At the DFT (PBEsol) level, BaPbW2O8 (space group I-4) shows a volume of 15.6 Å³/atom.
At the r²SCAN+D3(BJ) level, antifluorite K2S shows a volume of 32.7 Å³/atom. In the lab, K2S (Fm-3m) shows a volume of 33.65 Å³/atom (diffraction).
According to DFT (PBEsol), Sc2SeN (space group P4/mmm) has a volume of 15.5 Å³/atom.
According to DFT (PBEsol), antifluorite Mg2Sn (under 3 GPa pressure) has a volume of 24.1 Å³/atom. Experiment gives Mg2Sn (Fm-3m) at ambient pressure a volume of 25.80 Å³/atom (diffraction).
According to r2SCAN meta-GGA, ZrHfC2 (space group P-6m2) has a volume of 12.7 Å³/atom.
At the DFT (PBE) level, CoCuAl3 (space group P3m1) shows a volume of 14.2 Å³/atom.
At the DFT (PBEsol) level, Na2PtH4 (space group I4/mmm) (+2% biaxial strain parallel to (001)) shows a volume of 13.2 Å³/atom. Measurements on unstrained Na2PtH4 (I4/mmm) find a volume of 13.49 Å³/atom (diffraction).
According to PET-OMat-S (machine-learned potential), ScGaN2 (space group P-4m2) has a volume of 13.2 Å³/atom.